DFT results

A (100) slab of high-temperature tetragonal niobium oxyphosphate (6.5-Å-thick slab) was studied in SevenNet-0+D3(BJ) (machine-learned potential), where its surface energy γ equals 1.14 J m-2. Substitutional Au on the Cd site (Au_Cd) in α-cadmium indium selenide (on 1 of 4 sublattice sites) was studied in GGA-PBE (remark: doubtful: it includes the strain energy of another functional's geometry), where its substitution energy E_sub equals 2.04 eV. Within PBE+D3(BJ), an atomically thin sheet of WSSe (space group Imm2, orthorhombic) (layer count 1) is found to have a cleavage energy Ecl of 0.57 J m-2. The (11-20) surface of CdHgSeTe (space group R3m) (4.5 Å film) was studied in HSE06+D3(BJ), where its ionisation energy equals 5.80 eV. Within r2SCAN meta-GGA, substitutional Cl on the Se site (Cl_Se) in Sc2O2Se (space group I4/mmm, tetragonal) (on 1 of 5 sublattice sites) is found to have a unit-cell parameter a of 3.625 Å, a c of 11.23 Å, an average distance from the impurity site to the 22 nearest atoms of 3.336 Å and a relative change in mean atomic volume of -0.030 %. Within DFT-LDA, a sheet of SnBiSbTe4 (space group R3m) (1 layer) is found to have an ionisation energy of 5.14 eV. Within r2SCAN meta-GGA, a neutral Ta-on-Mo antisite (14-fold site) in Ta3WMo2 (space group Amm2) (36-atom cell) (remark: doubtful: the result may have an error that comes from the set-up or the analysis) is found to have a mean radial displacement of the defect's first coordination shell (positive outward) of 0.014 Å. A neutral O vacancy (site 4 of 8) in HfZr2TiO8 (space group Pm) (24-atom cell, from the pure elements) was studied in r2SCAN meta-GGA (remark: doubtful: it includes the strain energy of another functional's geometry), where its formation enthalpy equals 5.02 eV. A (010) slab of Ga3Sb2P (space group Imm2, orthorhombic) (6.2-Å-thick slab) was studied in PBE+D3(BJ), where its ionisation energy equals 4.73 eV. Within GFN1-xTB (tight binding), Mo2WNbS8 (space group Pmm2, orthorhombic) is found to have a DOS within ~0.4 eV of EF of 0.364 states/eV per atom. Within revPBE, a (111) slab of ZnAg3 (space group Pm-3m, cubic) (9.2-Å-thick slab) (remark: doubtful: it includes the strain energy of another functional's geometry) is found to have a surface energy γ of 0.55 J m-2. Within GGA-PBEsol, the (100) surface of GaAl2P2N (space group Imm2) (5.4 Å film) is found to have an electron affinity (EA) of 4.88 eV. Within GGA-PBE, a (110) slab of purple plague (AuAl2) (space group Fm-3m, cubic) (10.7-Å-thick slab) is found to have a computed VBM–CBM gap of 0.00 eV. Experiment gives bulk AuAl2 (Fm-3m) a band gap of 0 eV (a metal, no gap). Within r2SCAN meta-GGA, a (11-20) slab of CSi3 (space group P3m1, trigonal) (8.5-Å-thick slab) is found to have a DOS within ~0.2 eV of EF of 0.124 states/eV per atom. Within GGA-PBEsol, Ge substituting for As (site 1 of 2) in Pd2As (space group P-62m) (11.1% Ge) is found to have a DOS within ~0.4 eV of EF of 0.488 states/eV per atom. The (100) surface of β-Ga2O3 (space group C2/m) (18.2 Å film) was studied in PBE0@PBE, where its ionisation energy equals 8.79 eV. wurtzite indium nitride (space group P6_3mc, hexagonal) was studied in GGA-PBEsol, where its atomic volume equals 15.4 Å³/atom. As measured, InN (P63mc) has a volume of 15.39 Å³/atom (diffraction). A (100) slab of ordered AlP0.8As0.2 (space group I-4, tetragonal) (17.4-Å-thick slab) was studied in PBE+D3(BJ), where its electron affinity (EA) equals 4.62 eV. A (001) slab of GaFeMnAs (space group P2_1, monoclinic) (14.1-Å-thick slab) was studied in GGA-PBEsol, where its workfunction equals 4.51 eV. Within GGA-PBE, a (11-20) slab of SnPbSSe (space group R3m, rhombohedral) (6.4-Å-thick slab) is found to have an ionisation energy of 4.39 eV. Within MACE-MPA-0 (machine-learned potential), a (001) slab of columbite-type tin dioxide (10.6-Å-thick slab) is found to have a surface energy γ of 1.39 J m-2. Within rSCAN, substitutional Sb on the Ge site (Sb_Ge) (site 4 of 6) in ordered Sn0.25Si0.25Ge0.5 (space group Pm, monoclinic) (with 8.33% antimony) (remark: doubtful) is found to have a DOS within ~0.4 eV of EF of 0.153 states/eV per atom. Within rSCAN, a (010) slab of KSb2 (space group C2/m, monoclinic) (8.4-Å-thick slab) (remark: doubtful: it includes the strain energy of another functional's geometry) is found to have a surface energy γ of 0.31 J m-2. The (11-20) surface of Al2CO (space group P-6m2) (5.2 Å film) was studied in r2SCAN meta-GGA, where its computed Eg (direct) equals 2.894 eV. An atomically thin sheet of Sb2Se2Te (space group R3m, rhombohedral) (3-layer) was studied in rev-vdW-DF2 (remark: doubtful), where its ionisation energy equals 5.68 eV. A neutral vacant Ga site (Va_Ga) in Ga2SrH2 (space group P-3m1, trigonal) (30-atom host supercell) was studied in r2SCAN+D4, where its DOS within ~0.4 eV of EF equals 0.155 states/eV per atom. B substituting for C (next to 1 Si) in PbSi2C3 (space group P63mc) (1 in 18) was studied in GGA-PBEsol, where its computed HOMO-LUMO gap equals 0.000 eV. Within GGA-PBEsol, a (010) slab of C54 titanium disilicide (space group Fddd, orthorhombic) (10.2-Å-thick slab) is found to have a mean nearest-neighbour (NN) spacing of 2.502 Å, an extent of the slab's atomic coordinates along the surface normal of 9.234 Å and a min. internuclear distance of 2.478 Å. A (100) slab of MnP-type nickel monosilicide (space group Pnma, orthorhombic) (10.3-Å-thick slab) was studied in PET-OMat-S (machine-learned potential), where its surface energy γ equals 1.97 J m-2. A (001) slab of reidite (zirconium silicate) (space group I4_1/a, tetragonal) (5.2-Å-thick slab) was studied in HSE06@PBE, where its electron affinity (EA) equals 2.42 eV. A (100) slab of CuLiBr2 (space group Pmn2_1, orthorhombic) (4.0-Å-thick slab) was studied in GGA-PBEsol, where its mean nearest-neighbour (NN) spacing equals 2.364 Å, its extent of the slab's atomic coordinates along the surface normal equals 2.437 Å and its min. internuclear distance equals 2.322 Å. Substitutional P (P_C) in diamond (carbon) (on 1 of 32 sublattice sites) was studied in SevenNet-l3i5 (machine-learned potential), where its substitution energy E_sub equals 3.42 eV.